DFT results

Crystal, Space group, System, experiment, Theory, Remark, Result
MnNiO2, C2/m, -, -, DFT (PBEsol), -, average volume per atom 9 Å³ per atom
Zn₄S₃O, "P3m1, no. 156", biaxially strained by +2% in the (0001) plane, -, MACE-MPA-0 (machine-learned potential), -, average volume per atom 19 Å³ per atom
Sc2InAlN4, R3m, R3m order with 30% unlike pairs, -, PET-MAD-S 1.6 (machine-learned potential), -, transverse sound velocity vt of the polycrystalline aggregate 4.966 km s⁻¹; Debye temperature from elastic constants 740.3 K
NbHfNO₃, "P2₁, no. 4", -, -, SevenNet-l3i5 (machine-learned potential), -, average volume per atom 12 Å³ per atom
Zn₃Pb₃SSe₅, "P3m1, no. 156", -, -, PW91, -, calculated bandgap energy 0.3 eV
titanium orthosilicate, "P6̄m2, no. 187", -, -, DFT (r2SCAN), doubtful, direction-averaged hole mass mh (harmonic mean) 1.676 m₀
Ga₃RuGd, "Pm3̄m, no. 221", -, -, PBE+U, -, average volume per atom 18 Å³ per atom
MoNaSO, "R3m, no. 160", -, -, DFT (PBEsol), -, elastic stiffness constant C13 55.56 GPa; elastic stiffness constant C33 164.9 GPa; elastic stiffness constant C44 39.18 GPa; νH 0.267; polycrystalline longitudinal sound velocity 5.830 km s⁻¹; transverse sound velocity vt of the polycrystalline aggregate 3.286 km s⁻¹
Ti2N2O, Cmc21, -, -, DFT (PBEsol), -, lattice parameter a 10.03 Å; cell length b 5.981 Å; c-axis length 5.427 Å; mass density 2.853 g/cm3; avg. NN distance rNN 1.843 Å; shortest center-to-vertex distance in the Ti coordination polyhedron 1.811 Å
strontium zirconate, "Pm3̄m, no. 221", at 20 GPa, -, rev-vdW-DF2, -, calculated bandgap energy 3.5 eV
VGe2Sb, R3m, +0.8% biaxial strain in the (0001) plane, -, DFT (PBEsol), -, lattice strain perpendicular to the (0001) planes -0.595 %
ordered Sn₀.₅Ge₀.₅Se, "Pmc2₁, no. 26", -, -, rev-vdW-DF2, -, electron band mass 0.26 m₀
21R-silicon carbide, -, "[11̄00] axis strained by +1.5%, remaining dimensions unchanged", -, PET-MAD-S 1.6 (machine-learned potential), -, total energy per atom referenced to zero strain 3.264 meV/atom; uniaxial stress (tension positive) 6.660 GPa
MgNaAs, "P4/nmm, no. 129", -, volume = 23.26 Å³/atom (diffraction), DFT (PBEsol), -, average volume per atom 23 Å³ per atom
RuHfPb₂O₆, "I4mm, no. 107", -, -, DFT (r2SCAN), -, density of states within about 0.2 eV of the Fermi energy 0.272 states/eV per atom; spin polarization near the Fermi level -100 %; largest atomic spin magnetic moment 1.426 Bohr magnetons
RuZrSr₃O₇, "I4mm, no. 107", -, -, DFT (PBEsol), -, density of states within about 0.4 eV of the Fermi energy 0.274 states/eV per atom; spin polarization near the Fermi level -23.00 %; largest atomic spin magnetic moment 1.029 Bohr magnetons
iodine pentoxide, "P2₁/c, no. 14", -, -, DFT (r2SCAN), doubtful, direction-averaged hole mass mh (harmonic mean) 2.321 m₀
L1₁-ordered PtCu, -, lattice fixed to that of RhPt, -, LAK, -, density of states within about 0.2 eV of the Fermi energy 0.413 states/eV per atom; mean Fermi velocity ⟨vF⟩ 7.895 10⁵ m/s
ordered Ge₀.₅Si₀.₅C, "P6̄m2, no. 187", at 4 GPa, -, GFN1-xTB (tight binding), -, calculated lowest direct bandgap 1.113 eV
SnCuO₂, -, "2D sheet, ε_biax = +2.4% in plane", -, DFT (PBEsol), without LO-TO splitting, highest phonon wavenumber at q = 0 (without LO–TO splitting) 502 1/cm
spinel magnesium chromite, -, -, "ordered moment = 2.63 μB (for Cr, 4.2 K)", DFT (PBEsol), not the ground state, VRH shear modulus G 72.37 GPa; modulus of elasticity (Hill average) 192.3 GPa; elastic stiffness constant C11 250.7 GPa; elastic stiffness constant C12 155.9 GPa; elastic stiffness constant C44 96.10 GPa; largest atomic spin magnetic moment 2.835 Bohr magnetons
ordered Sc₀.₄In₀.₄Ga₀.₂N, "R3m, no. 160", -, -, MACE-MPA-0 (machine-learned potential), -, VRH shear modulus G 94.16 GPa; modulus of elasticity (Hill average) 239.4 GPa; elastic stiffness constant C11 323.9 GPa; elastic stiffness constant C12 123.8 GPa; elastic stiffness constant C13 84.65 GPa; elastic stiffness constant C33 336.8 GPa
Ru₃W₂, "I4/mmm, no. 139", -, -, DFT (r2SCAN), -, density of states within about 0.2 eV of the Fermi energy 0.830 states/eV per atom
L12-ordered Au₃Ag, -, biaxially strained by +1% in the (001) plane, -, DFT (PBEsol), -, mass density 17.13 g/cm3; avg. NN distance rNN 2.871 Å; shortest center-to-vertex distance in the Au coordination polyhedron 2.871 Å; maximum first-shell bond length around gold 2.907 Å; lattice strain perpendicular to the (001) planes -1.480 %